Relaxed structures from a DFT study of interstitial Ni in Sb2Se3 (Pnma)

They can include metastable forms and reference structures, such as a clean host or a free molecule. Learned potentials proposed many of the starting structures, and made any amorphous part.

A periodic cell (1 Ni, 24 Sb and 36 Se atoms, charge +3, net moment 3 μB), relaxed in HSE06:
61
Lattice="0 0 -11.609 0 -11.9659 0 -12.0115 0 0" pbc="T T T"
Sb -4.346 -8.946 -11.122
Sb -4.314 -4.979 -11.107
Sb -4.337 -0.946 -11.115
Se -11.067 -9.03 -11.034
Se -10.559 -4.999 -10.911
Se -10.556 -1.062 -10.896
Se -6.656 -8.953 -9.993
Se -6.69 -4.972 -10.022
Se -6.704 -0.983 -10.013
Sb -11.832 -3.025 -9.697
Sb -11.928 -6.947 -9.614
Sb -11.892 -11.069 -9.506
Se -3.493 -10.96 -9.332
Se -3.507 -6.963 -9.316
Se -3.517 -2.971 -9.341
Se -9.547 -11.005 -8.278
Se -9.553 -7.016 -8.298
Se -9.52 -3.04 -8.203
Sb -5.601 -10.979 -7.737
Sb -5.613 -6.893 -7.729
Sb -5.54 -2.948 -7.623
Se -0.633 -9.024 -7.342
Se -0.636 -5.038 -7.214
Se -0.601 -0.992 -7.199
Sb -10.171 -9.016 -6.637
Sb -10.166 -4.971 -6.474
Sb -10.167 -1.199 -6.388
Se -4.5 -8.928 -6.327
Se -4.428 -4.943 -6.323
Se -4.424 -0.938 -6.326
Sb -1.543 -3.052 -5.35
Se -7.583 -11.027 -5.204
Se -7.59 -6.974 -5.178
Sb -1.703 -10.945 -5.09
Sb -1.724 -7.071 -5.074
Se -7.528 -3.006 -5.097
Se -11.2 -6.943 -4.363
Se -11.147 -3.043 -4.431
Se -11.192 -11.044 -4.318
Sb -6.338 -8.999 -4.101
Sb -6.432 -5.016 -3.72
Sb -6.426 -0.996 -3.734
Se -2.368 -4.979 -3.506
Se -2.363 -1.052 -3.487
Se -2.334 -9.003 -3.279
Sb -10.998 -8.981 -2.787
Se -8.518 -8.985 -2.194
Se -8.567 -4.996 -2.131
Se -8.559 -0.976 -2.132
Sb -0.257 -4.989 -1.8
Sb -0.227 -1.052 -1.803
Se -5.42 -2.984 -1.451
Se -5.492 -10.927 -1.355
Se -5.47 -6.992 -1.362
Ni -0.958 -9.015 -1.098
Se -1.525 -3.005 -0.61
Se -1.667 -11.277 -0.528
Se -1.62 -6.743 -0.491
Sb -7.797 -2.993 -0.461
Sb -7.758 -11.104 -0.16
Sb -7.732 -6.835 -0.154

A periodic cell (1 Ni, 24 Sb and 36 Se atoms, charge +2), relaxed in DD-RSH-CAM:
61
Lattice="0 0 -11.609 0 -11.9659 0 -12.0115 0 0" pbc="T T T"
Se -11.16 -9.053 -11.074
Sb -4.328 -8.943 -11.118
Sb -4.297 -4.978 -11.12
Sb -4.316 -0.941 -11.121
Se -10.573 -5.008 -10.905
Se -10.562 -1.071 -10.925
Se -6.654 -8.956 -9.999
Se -6.681 -4.968 -10.027
Se -6.701 -0.981 -10.025
Sb -11.843 -3.037 -9.721
Sb -11.958 -6.973 -9.567
Sb -11.939 -11.111 -9.533
Se -3.502 -10.953 -9.324
Se -3.5 -6.961 -9.314
Se -3.505 -2.975 -9.328
Se -9.546 -11.028 -8.298
Se -9.547 -7.043 -8.329
Se -9.538 -3.02 -8.201
Sb -5.616 -10.963 -7.719
Sb -5.616 -6.905 -7.711
Sb -5.543 -2.949 -7.635
Se -0.612 -9.021 -7.324
Se -0.621 -5.082 -7.23
Se -0.627 -0.957 -7.168
Sb -10.141 -9.034 -6.656
Sb -10.178 -4.954 -6.458
Sb -10.177 -1.176 -6.384
Se -4.477 -8.929 -6.326
Se -4.431 -4.948 -6.323
Se -4.426 -0.938 -6.327
Sb -1.613 -3.029 -5.389
Se -7.556 -11.014 -5.185
Se -7.564 -6.987 -5.171
Sb -1.662 -10.956 -5.107
Sb -1.696 -7.054 -5.062
Se -7.529 -3.005 -5.109
Se -11.191 -3.057 -4.467
Se -11.174 -6.915 -4.367
Se -11.162 -11.063 -4.307
Sb -6.314 -8.995 -4.043
Sb -6.419 -5.009 -3.725
Sb -6.408 -1.006 -3.737
Se -2.368 -4.977 -3.502
Se -2.366 -1.077 -3.541
Se -2.282 -9.01 -3.202
Sb -10.998 -8.966 -2.777
Se -8.462 -8.973 -2.197
Se -8.563 -4.99 -2.138
Se -8.556 -0.978 -2.148
Sb -0.259 -4.981 -1.81
Sb -0.286 -1.022 -1.823
Se -5.412 -2.986 -1.455
Se -5.465 -10.937 -1.359
Se -5.449 -6.975 -1.369
Ni -1.033 -9.011 -1.023
Se -1.539 -3 -0.6
Se -1.678 -11.264 -0.479
Se -1.624 -6.72 -0.483
Sb -7.792 -2.982 -0.439
Sb -7.764 -11.088 -0.19
Sb -7.735 -6.846 -0.178

A periodic cell (1 Ni, 24 Sb and 36 Se atoms, charge +2, net moment 2 μB), relaxed in DD-RSH-CAM:
61
Lattice="0 0 -11.609 0 -11.9659 0 -12.0115 0 0" pbc="T T T"
Sb -4.344 -8.95 -11.11
Sb -4.31 -4.99 -11.108
Sb -4.33 -0.938 -11.114
Se -10.987 -9.049 -11.023
Se -10.554 -5.008 -10.912
Se -10.547 -1.07 -10.931
Se -6.668 -8.961 -9.99
Se -6.707 -4.964 -10.018
Se -6.723 -1 -10.015
Sb -11.822 -3.036 -9.706
Sb -11.895 -6.985 -9.562
Sb -11.885 -11.084 -9.539
Se -3.514 -10.961 -9.314
Se -3.519 -6.966 -9.303
Se -3.51 -2.978 -9.329
Se -9.513 -11.034 -8.267
Se -9.502 -7.032 -8.289
Se -9.517 -3.019 -8.196
Sb -5.64 -10.981 -7.733
Sb -5.647 -6.898 -7.72
Sb -5.544 -2.954 -7.626
Se -0.607 -9.015 -7.339
Se -0.587 -5.048 -7.249
Se -0.59 -0.979 -7.184
Sb -10.141 -9.031 -6.639
Sb -10.156 -4.954 -6.45
Sb -10.152 -1.173 -6.382
Se -4.508 -8.932 -6.343
Se -4.436 -4.96 -6.321
Se -4.433 -0.937 -6.325
Sb -1.61 -3.014 -5.393
Se -7.559 -11.025 -5.188
Se -7.569 -6.992 -5.168
Sb -1.696 -10.944 -5.136
Sb -1.719 -7.041 -5.117
Se -7.515 -3.011 -5.093
Se -11.201 -3.054 -4.451
Se -11.185 -6.929 -4.389
Se -11.184 -11.041 -4.322
Sb -6.306 -9.003 -4.075
Sb -6.412 -5.019 -3.709
Sb -6.401 -1.007 -3.721
Se -2.381 -4.989 -3.515
Se -2.38 -1.056 -3.547
Se -2.343 -8.99 -3.32
Sb -10.982 -8.963 -2.809
Se -8.487 -8.985 -2.204
Se -8.567 -5.004 -2.14
Se -8.559 -0.977 -2.148
Sb -0.282 -4.992 -1.815
Sb -0.295 -1.008 -1.827
Se -5.42 -2.991 -1.461
Se -5.46 -6.99 -1.353
Se -5.48 -10.932 -1.345
Ni -1.027 -8.99 -1.032
Se -1.528 -2.997 -0.612
Sb -7.805 -2.991 -0.452
Se -1.711 -11.306 -0.444
Se -1.672 -6.66 -0.418
Sb -7.774 -11.105 -0.167
Sb -7.743 -6.843 -0.157

A periodic cell (1 Ni, 24 Sb and 36 Se atoms), relaxed in DD-RSH-CAM with forces of up to 0.11 eV/Å left:
61
Lattice="0 0 -11.609 0 -11.9659 0 -12.0115 0 0" pbc="T T T"
Sb -4.316 -8.966 -11.194
Sb -4.287 -4.994 -11.221
Sb -4.308 -0.983 -11.208
Se -10.519 -4.995 -10.978
Se -10.518 -1.024 -10.963
Se -10.485 -9.003 -10.922
Se -6.691 -5.011 -10.163
Se -6.689 -0.988 -10.163
Se -6.668 -8.978 -10.141
Sb -11.649 -10.992 -9.566
Sb -11.639 -6.992 -9.554
Sb -11.706 -3.015 -9.649
Se -3.49 -10.969 -9.418
Se -3.51 -6.972 -9.419
Se -3.542 -2.993 -9.428
Se -9.484 -11.057 -8.051
Se -9.467 -6.922 -8.061
Se -9.52 -3.011 -8.092
Sb -5.608 -10.93 -7.815
Sb -5.629 -6.957 -7.814
Sb -5.629 -2.964 -7.783
Se -0.61 -5.001 -7.271
Se -0.613 -0.977 -7.263
Se -0.482 -8.967 -7.167
Se -4.453 -8.937 -6.466
Se -4.465 -4.952 -6.466
Se -4.462 -0.974 -6.463
Sb -10.228 -4.947 -6.291
Sb -10.226 -1.076 -6.291
Sb -10.066 -9.002 -6.215
Sb -1.726 -2.969 -5.371
Sb -1.7 -10.926 -5.337
Sb -1.694 -6.972 -5.318
Se -7.52 -11.016 -5.234
Se -7.522 -6.997 -5.217
Se -7.543 -3.028 -5.182
Se -11.366 -2.995 -4.354
Se -11.363 -11.153 -4.215
Se -11.354 -6.807 -4.196
Ni -10.738 -9.003 -3.776
Sb -6.437 -9.01 -3.843
Sb -6.404 -5.017 -3.808
Sb -6.412 -1.033 -3.805
Se -2.511 -4.954 -3.585
Se -2.5 -0.997 -3.585
Se -2.484 -8.958 -3.544
Se -8.614 -8.99 -2.317
Se -8.566 -1.018 -2.254
Se -8.558 -4.994 -2.248
Sb -0.392 -1.012 -1.95
Sb -0.415 -4.914 -1.93
Sb -0.425 -8.932 -1.838
Se -5.436 -10.959 -1.524
Se -5.43 -7.002 -1.52
Se -5.411 -2.993 -1.509
Se -1.554 -11.012 -0.624
Se -1.609 -6.821 -0.576
Se -1.628 -2.948 -0.578
Sb -7.793 -11.025 -0.463
Sb -7.775 -6.953 -0.432
Sb -7.765 -3.02 -0.43

A periodic cell (1 Ni, 24 Sb and 36 Se atoms, charge +4, net moment 2 μB), relaxed in DD-RSH-CAM:
61
Lattice="0 0 -11.609 0 -11.9659 0 -12.0115 0 0" pbc="T T T"
Sb -4.399 -8.872 -11.109
Sb -4.328 -4.917 -11.086
Sb -4.402 -0.872 -11.09
Se -11.002 -9.106 -11.038
Se -10.571 -5.064 -10.923
Se -10.549 -1.125 -10.935
Se -6.711 -8.88 -9.959
Se -6.718 -4.892 -10.003
Se -6.768 -0.91 -9.961
Sb -11.84 -3.08 -9.703
Sb -11.891 -7.034 -9.58
Sb -11.871 -11.116 -9.51
Se -3.522 -10.914 -9.327
Se -3.533 -6.901 -9.293
Se -3.52 -2.899 -9.32
Se -9.524 -11.083 -8.275
Se -9.514 -7.082 -8.315
Se -9.524 -3.077 -8.22
Sb -5.655 -10.927 -7.736
Sb -5.651 -6.82 -7.71
Sb -5.568 -2.877 -7.612
Se -0.615 -9.092 -7.399
Se -0.619 -5.117 -7.278
Se -0.605 -1.057 -7.201
Sb -10.157 -9.086 -6.639
Sb -10.158 -5.032 -6.494
Se -4.496 -8.861 -6.364
Sb -10.158 -1.262 -6.373
Se -4.437 -4.871 -6.317
Se -4.442 -0.858 -6.321
Sb -1.547 -3.143 -5.35
Se -7.587 -10.942 -5.198
Sb -1.674 -11.072 -5.121
Sb -1.722 -7.165 -5.067
Se -7.599 -6.926 -5.141
Se -7.527 -2.936 -5.104
Se -11.178 -7 -4.397
Se -11.147 -3.13 -4.439
Se -11.151 -11.107 -4.329
Sb -6.268 -8.937 -4.123
Sb -6.404 -0.927 -3.754
Sb -6.409 -4.942 -3.731
Se -2.372 -5.076 -3.51
Se -2.359 -1.142 -3.519
Se -2.354 -9.094 -3.296
Sb -10.968 -9.025 -2.81
Se -8.473 -8.923 -2.208
Se -8.565 -0.902 -2.157
Se -8.56 -4.912 -2.137
Sb -0.25 -5.087 -1.776
Sb -0.222 -1.121 -1.779
Se -5.384 -2.916 -1.486
Se -5.464 -6.923 -1.36
Se -5.491 -10.869 -1.335
Ni -1.03 -9.094 -1.049
Se -1.542 -3.091 -0.625
Sb -7.769 -2.896 -0.48
Se -1.725 -11.418 -0.438
Se -1.696 -6.774 -0.421
Sb -7.802 -11.003 -0.179
Sb -7.747 -6.763 -0.156

A periodic cell (1 Ni, 24 Sb and 36 Se atoms, charge +2, net moment 2 μB), relaxed in DD-RSH-CAM:
61
Lattice="0 0 -11.609 0 -11.9659 0 -12.0115 0 0" pbc="T T T"
Sb -4.167 -4.946 -11.119
Sb -4.179 -1 -11.123
Se -10.419 -5.033 -10.958
Se -10.426 -1.024 -10.971
Se -10.403 -9 -10.857
Ni -2.464 -8.943 -10.535
Se -6.794 -8.972 -10.108
Se -6.56 -5.026 -10.123
Se -6.57 -0.956 -10.116
Sb -11.625 -11.033 -9.641
Sb -11.613 -6.968 -9.62
Sb -11.582 -3.022 -9.613
Se -3.433 -2.982 -9.363
Se -3.295 -11.026 -9.26
Se -3.263 -6.891 -9.242
Se -9.48 -11.002 -7.994
Se -9.477 -6.975 -7.981
Se -9.466 -3.003 -8.042
Sb -5.492 -10.919 -7.81
Sb -5.474 -6.978 -7.81
Sb -5.631 -2.966 -7.821
Se -0.622 -8.966 -7.248
Se -0.616 -4.909 -7.183
Se -0.632 -1.05 -7.207
Se -4.426 -8.949 -6.352
Se -4.477 -4.919 -6.401
Se -4.478 -1.006 -6.408
Sb -10.217 -5.059 -6.279
Sb -10.233 -0.963 -6.3
Sb -10.283 -9.003 -6.181
Sb -1.723 -10.926 -5.351
Sb -1.713 -6.97 -5.357
Sb -1.768 -2.961 -5.324
Se -7.536 -11.019 -5.223
Se -7.536 -6.996 -5.22
Se -7.559 -3.021 -5.206
Se -11.356 -10.984 -4.325
Se -11.349 -6.961 -4.325
Se -11.473 -2.966 -4.033
Sb -6.425 -9.004 -3.897
Sb -6.379 -4.992 -3.918
Sb -6.381 -1.047 -3.914
Se -2.417 -8.954 -3.529
Se -2.534 -5.029 -3.534
Se -2.54 -0.914 -3.528
Se -8.585 -8.988 -2.256
Se -8.495 -4.942 -2.242
Se -8.494 -1.055 -2.237
Sb -0.355 -4.894 -2.099
Sb -0.339 -1.057 -2.122
Sb -0.277 -8.945 -1.957
Se -5.461 -6.948 -1.55
Se -5.453 -11.008 -1.533
Se -5.272 -2.993 -1.444
Se -1.452 -2.962 -0.639
Sb -7.895 -11.051 -0.492
Se -1.496 -10.759 -0.487
Se -1.478 -7.095 -0.508
Sb -7.894 -6.943 -0.508
Sb -7.618 -3.016 -0.363
Sb -4.827 -8.973 -0.043

A periodic cell (1 Ni, 24 Sb and 36 Se atoms, charge +3, net moment 1 μB), relaxed in DD-RSH-CAM:
61
Lattice="0 0 -11.609 0 -11.9659 0 -12.0115 0 0" pbc="T T T"
Sb -4.354 -8.945 -11.111
Sb -4.322 -4.976 -11.096
Sb -4.347 -0.952 -11.106
Se -10.997 -9.033 -11.023
Se -10.554 -5.003 -10.922
Se -10.549 -1.065 -10.917
Se -6.672 -8.953 -9.983
Se -6.71 -4.966 -10.007
Se -6.726 -0.984 -9.997
Sb -11.834 -3.027 -9.701
Sb -11.905 -6.959 -9.6
Sb -11.875 -11.07 -9.513
Se -3.506 -10.964 -9.326
Se -3.515 -6.96 -9.305
Se -3.507 -2.973 -9.324
Se -9.526 -11.021 -8.265
Se -9.53 -7.014 -8.288
Se -9.509 -3.029 -8.214
Sb -5.626 -10.978 -7.731
Sb -5.635 -6.89 -7.722
Sb -5.553 -2.948 -7.619
Se -0.619 -9.024 -7.355
Se -0.618 -5.046 -7.236
Se -0.595 -0.99 -7.204
Sb -10.154 -9.02 -6.629
Sb -10.151 -4.963 -6.472
Sb -10.153 -1.194 -6.389
Se -4.489 -8.925 -6.345
Se -4.434 -4.945 -6.313
Se -4.432 -0.931 -6.319
Sb -1.559 -3.05 -5.352
Se -7.577 -11.014 -5.195
Se -7.584 -6.984 -5.172
Sb -1.703 -10.954 -5.121
Sb -1.721 -7.065 -5.113
Se -7.528 -3.005 -5.102
Se -11.184 -6.935 -4.394
Se -11.16 -3.048 -4.424
Se -11.18 -11.051 -4.334
Sb -6.298 -8.996 -4.095
Sb -6.419 -5.014 -3.722
Sb -6.413 -0.996 -3.737
Se -2.373 -4.995 -3.512
Se -2.371 -1.054 -3.508
Se -2.357 -9.005 -3.323
Sb -10.975 -8.975 -2.812
Se -8.483 -8.98 -2.204
Se -8.572 -4.993 -2.14
Se -8.562 -0.974 -2.141
Sb -0.253 -5.004 -1.806
Sb -0.242 -1.035 -1.806
Se -5.421 -2.984 -1.462
Se -5.464 -6.986 -1.361
Se -5.487 -10.932 -1.349
Ni -1.025 -9.012 -1.038
Se -1.516 -3.011 -0.621
Se -1.722 -11.33 -0.463
Sb -7.8 -2.99 -0.454
Se -1.676 -6.684 -0.439
Sb -7.773 -11.096 -0.17
Sb -7.744 -6.838 -0.167

A periodic cell (24 Sb and 36 Se atoms), relaxed in DD-RSH-CAM:
60
Lattice="0 0 -11.609 0 -11.9659 0 -12.0115 0 0" pbc="T T T"
Sb -4.253 -8.949 -11.212
Sb -4.25 -4.963 -11.196
Sb -4.25 -0.97 -11.195
Se -10.47 -9.024 -11.002
Se -10.47 -5.029 -11.007
Se -10.47 -1.051 -11.008
Se -6.609 -8.966 -10.149
Se -6.604 -4.972 -10.128
Se -6.601 -0.996 -10.125
Sb -11.632 -3.037 -9.66
Sb -11.627 -11.01 -9.639
Sb -11.629 -7.03 -9.64
Se -3.454 -10.951 -9.408
Se -3.456 -6.965 -9.409
Se -3.456 -2.977 -9.402
Se -9.495 -11.003 -8.072
Se -9.496 -7.008 -8.071
Se -9.506 -3.018 -8.069
Sb -5.583 -10.932 -7.813
Sb -5.584 -6.942 -7.811
Sb -5.597 -2.954 -7.833
Se -0.614 -8.987 -7.337
Se -0.616 -4.998 -7.318
Se -0.615 -1.006 -7.316
Se -4.445 -8.934 -6.456
Se -4.459 -4.946 -6.455
Se -4.456 -0.96 -6.458
Sb -10.269 -9.017 -6.287
Sb -10.269 -5.026 -6.27
Sb -10.262 -1.045 -6.277
Sb -1.717 -10.97 -5.413
Sb -1.725 -6.965 -5.409
Sb -1.711 -2.984 -5.43
Se -7.534 -10.993 -5.194
Se -7.534 -7.008 -5.193
Se -7.539 -3.017 -5.2
Se -11.37 -10.975 -4.363
Se -11.369 -7.003 -4.369
Se -11.362 -3.006 -4.381
Sb -6.398 -9 -3.833
Sb -6.403 -5.009 -3.83
Sb -6.401 -1.024 -3.833
Se -2.475 -8.969 -3.616
Se -2.473 -4.982 -3.626
Se -2.474 -0.997 -3.626
Se -8.51 -8.977 -2.233
Se -8.524 -4.983 -2.239
Se -8.523 -1.001 -2.24
Sb -0.351 -8.955 -2.04
Sb -0.348 -4.97 -2.028
Sb -0.349 -0.972 -2.032
Se -5.366 -10.964 -1.511
Se -5.369 -6.971 -1.512
Se -5.359 -2.984 -1.514
Se -1.514 -10.948 -0.685
Se -1.514 -6.95 -0.683
Se -1.517 -2.966 -0.687
Sb -7.722 -10.975 -0.448
Sb -7.723 -6.987 -0.444
Sb -7.715 -2.997 -0.444

A periodic cell (1 Ni, 24 Sb and 36 Se atoms, charge +2, net moment 2 μB), relaxed in HSE06:
61
Lattice="0 0 -11.609 0 -11.9659 0 -12.0115 0 0" pbc="T T T"
Sb -4.343 -8.953 -11.128
Sb -4.302 -5.004 -11.12
Sb -4.315 -0.93 -11.128
Se -11.026 -9.039 -11.047
Se -10.555 -5.003 -10.903
Se -10.545 -1.07 -10.923
Se -6.656 -8.965 -9.993
Se -6.684 -4.972 -10.03
Se -6.694 -0.997 -10.029
Sb -11.803 -3.034 -9.694
Sb -11.879 -11.083 -9.556
Sb -11.895 -6.976 -9.57
Se -3.521 -10.96 -9.324
Se -3.528 -6.97 -9.313
Se -3.526 -2.981 -9.342
Se -9.524 -11.02 -8.267
Se -9.517 -7.037 -8.289
Se -9.524 -3.018 -8.175
Sb -5.634 -10.988 -7.735
Sb -5.64 -6.9 -7.721
Sb -5.535 -2.958 -7.629
Se -0.593 -9.016 -7.334
Se -0.583 -5.051 -7.236
Se -0.587 -0.97 -7.176
Sb -10.144 -9.027 -6.626
Sb -10.164 -4.955 -6.443
Sb -10.162 -1.165 -6.374
Se -4.521 -8.939 -6.335
Se -4.436 -4.963 -6.331
Se -4.431 -0.946 -6.335
Sb -1.603 -3.004 -5.397
Se -7.572 -11.035 -5.183
Se -7.585 -6.984 -5.164
Sb -1.701 -10.926 -5.105
Sb -1.723 -7.054 -5.088
Se -7.51 -3.013 -5.081
Se -11.203 -3.047 -4.457
Se -11.205 -6.941 -4.364
Se -11.203 -11.021 -4.3
Sb -6.342 -9.006 -4.089
Sb -6.419 -5.022 -3.709
Sb -6.407 -1.009 -3.72
Se -2.381 -4.983 -3.518
Se -2.381 -1.052 -3.543
Se -2.308 -8.994 -3.269
Sb -11.025 -8.959 -2.772
Se -8.531 -8.987 -2.193
Se -8.554 -5.004 -2.133
Se -8.547 -0.984 -2.143
Sb -0.308 -4.977 -1.811
Sb -0.313 -1.017 -1.824
Se -5.425 -2.993 -1.464
Se -5.483 -10.931 -1.354
Se -5.467 -6.998 -1.359
Ni -0.953 -8.994 -1.092
Se -1.556 -2.991 -0.601
Se -1.656 -11.229 -0.489
Se -1.614 -6.744 -0.47
Sb -7.797 -2.995 -0.457
Sb -7.762 -11.114 -0.163
Sb -7.735 -6.843 -0.148

A periodic cell (1 Ni, 24 Sb and 36 Se atoms, charge +1, atomic moments summing to 0.9 μB), relaxed in r2SCAN+rVV10 with forces of up to 0.13 eV/Å left:
61
Lattice="0 0 -11.609 0 -11.9659 0 -12.0115 0 0" pbc="T T T"
Sb -4.287 -4.969 -11.171
Sb -4.284 -8.982 -11.09
Sb -4.279 -0.961 -11.091
Se -10.515 -8.986 -11.038
Se -10.512 -5.019 -10.997
Se -10.523 -1.035 -11.036
Se -6.693 -4.983 -10.132
Se -6.711 -8.836 -9.999
Se -6.701 -1.144 -10.009
Sb -11.69 -10.988 -9.701
Sb -11.691 -7.014 -9.628
Sb -11.698 -3.011 -9.644
Ni -7.456 -10.982 -9.409
Se -3.478 -10.963 -9.323
Se -3.491 -6.948 -9.34
Se -3.49 -3.006 -9.34
Se -9.459 -10.973 -8.166
Se -9.491 -6.992 -8.099
Se -9.51 -3.002 -8.098
Sb -5.659 -6.915 -7.761
Sb -5.658 -3 -7.756
Sb -5.623 -10.943 -7.625
Se -0.603 -8.993 -7.328
Se -0.626 -4.973 -7.329
Se -0.598 -0.979 -7.34
Se -4.458 -8.886 -6.401
Se -4.451 -4.953 -6.369
Se -4.46 -1.018 -6.4
Sb -10.245 -8.938 -6.258
Sb -10.251 -5.009 -6.288
Sb -10.237 -1.053 -6.28
Sb -1.7 -10.955 -5.37
Sb -1.718 -6.963 -5.392
Sb -1.708 -2.966 -5.393
Se -7.488 -11 -5.204
Se -7.551 -7.021 -5.144
Se -7.553 -3.006 -5.143
Se -11.328 -6.988 -4.372
Se -11.319 -2.989 -4.376
Se -11.339 -10.96 -4.322
Sb -6.329 -8.99 -3.815
Sb -6.343 -5.017 -3.817
Sb -6.331 -1.039 -3.818
Se -2.488 -8.952 -3.59
Se -2.46 -4.968 -3.6
Se -2.509 -0.993 -3.585
Se -8.567 -8.994 -2.299
Se -8.573 -4.996 -2.291
Se -8.571 -0.987 -2.291
Sb -0.348 -8.933 -1.987
Sb -0.352 -0.966 -2.003
Sb -0.347 -4.955 -1.938
Se -5.404 -6.998 -1.475
Se -5.399 -2.978 -1.476
Se -5.391 -10.968 -1.428
Se -1.553 -10.929 -0.671
Sb -7.839 -10.984 -0.567
Se -1.57 -6.932 -0.64
Se -1.568 -2.961 -0.646
Sb -7.808 -6.957 -0.474
Sb -7.805 -3.056 -0.477

A periodic cell (1 Ni, 24 Sb and 36 Se atoms, charge +1, net moment 1 μB), relaxed in HSE06:
61
Lattice="0 0 -11.609 0 -11.9659 0 -12.0115 0 0" pbc="T T T"
Sb -4.322 -8.96 -11.184
Sb -4.298 -4.96 -11.202
Sb -4.305 -0.982 -11.206
Se -10.545 -9.008 -10.977
Se -10.481 -5.026 -10.918
Se -10.477 -1.02 -10.919
Se -6.667 -4.987 -10.173
Se -6.673 -0.992 -10.178
Se -6.659 -8.964 -10.119
Sb -11.672 -11.01 -9.605
Sb -11.674 -6.996 -9.601
Sb -11.671 -3.021 -9.601
Se -3.487 -10.968 -9.421
Se -3.496 -6.964 -9.423
Se -3.52 -2.98 -9.425
Se -9.491 -10.973 -8.076
Se -9.493 -7.01 -8.074
Se -9.503 -3.008 -8.058
Sb -5.591 -10.936 -7.817
Sb -5.592 -6.942 -7.805
Sb -5.592 -2.956 -7.759
Se -0.589 -4.998 -7.256
Se -0.588 -0.98 -7.251
Se -0.616 -8.973 -7.231
Se -4.448 -8.939 -6.48
Se -4.439 -0.968 -6.454
Sb -10.197 -8.998 -6.416
Se -4.439 -4.941 -6.449
Sb -10.227 -4.962 -6.255
Sb -10.226 -1.068 -6.252
Sb -1.695 -2.972 -5.38
Sb -1.699 -10.932 -5.304
Sb -1.698 -6.977 -5.308
Se -7.495 -11.002 -5.227
Se -7.502 -6.999 -5.22
Se -7.511 -3.018 -5.193
Se -11.329 -2.995 -4.352
Se -11.336 -6.825 -4.253
Se -11.339 -11.122 -4.249
Sb -6.379 -9 -3.881
Sb -6.398 -5.018 -3.817
Sb -6.393 -1.014 -3.827
Ni -10.527 -8.977 -3.598
Se -2.482 -8.958 -3.551
Se -2.465 -4.948 -3.571
Se -2.463 -1.008 -3.57
Se -8.523 -8.981 -2.3
Se -8.548 -4.993 -2.265
Se -8.538 -1.001 -2.265
Sb -0.356 -4.929 -1.981
Sb -0.355 -0.997 -1.977
Sb -0.441 -8.947 -1.82
Se -5.421 -10.963 -1.523
Se -5.418 -6.989 -1.519
Se -5.405 -2.987 -1.527
Se -1.56 -10.98 -0.614
Se -1.553 -6.904 -0.608
Se -1.543 -2.959 -0.606
Sb -7.755 -3.01 -0.478
Sb -7.76 -11.033 -0.449
Sb -7.747 -6.933 -0.432

A periodic cell (1 Ni, 24 Sb and 36 Se atoms, charge +1, atomic moments summing to 0.9 μB), relaxed in r2SCAN+rVV10:
61
Lattice="0 0 -11.609 0 -11.9659 0 -12.0115 0 0" pbc="T T T"
Sb -4.311 -8.958 -11.175
Sb -4.287 -4.965 -11.194
Sb -4.298 -0.984 -11.196
Se -10.528 -9.004 -10.99
Se -10.476 -5.031 -10.923
Se -10.474 -1.021 -10.923
Se -6.689 -4.988 -10.169
Se -6.696 -0.985 -10.173
Se -6.675 -8.968 -10.11
Sb -11.701 -11.011 -9.598
Sb -11.708 -6.995 -9.593
Sb -11.715 -3.024 -9.61
Se -3.466 -10.967 -9.397
Se -3.47 -6.965 -9.397
Se -3.502 -2.982 -9.398
Se -9.48 -10.963 -8.074
Se -9.485 -7.014 -8.076
Se -9.484 -3.009 -8.09
Sb -5.626 -10.935 -7.808
Sb -5.629 -6.938 -7.793
Sb -5.628 -2.954 -7.741
Se -0.602 -5.004 -7.268
Se -0.6 -0.972 -7.259
Se -0.631 -8.971 -7.209
Se -4.443 -8.934 -6.47
Se -4.429 -4.936 -6.438
Se -4.43 -0.964 -6.443
Sb -10.202 -8.994 -6.335
Sb -10.205 -4.962 -6.279
Sb -10.2 -1.065 -6.277
Sb -1.705 -2.973 -5.357
Se -7.497 -11.009 -5.258
Sb -1.728 -10.93 -5.288
Sb -1.726 -6.986 -5.292
Se -7.503 -6.998 -5.249
Se -7.511 -3.02 -5.208
Se -11.313 -2.993 -4.335
Se -11.317 -11.106 -4.224
Se -11.312 -6.851 -4.23
Sb -6.35 -9.002 -3.91
Sb -6.354 -5.018 -3.836
Sb -6.351 -1.014 -3.845
Ni -10.587 -8.985 -3.617
Se -2.49 -8.96 -3.515
Se -2.472 -4.95 -3.536
Se -2.471 -1.008 -3.534
Se -8.582 -8.98 -2.366
Se -8.566 -4.99 -2.304
Se -8.563 -1.001 -2.311
Sb -0.311 -4.924 -1.957
Sb -0.31 -1.001 -1.953
Sb -0.369 -8.95 -1.811
Se -5.409 -10.956 -1.553
Se -5.406 -6.995 -1.552
Se -5.39 -2.988 -1.556
Se -1.549 -10.983 -0.605
Se -1.537 -6.898 -0.597
Se -1.543 -2.956 -0.579
Sb -7.786 -11.024 -0.494
Sb -7.77 -6.944 -0.471
Sb -7.766 -3.005 -0.496
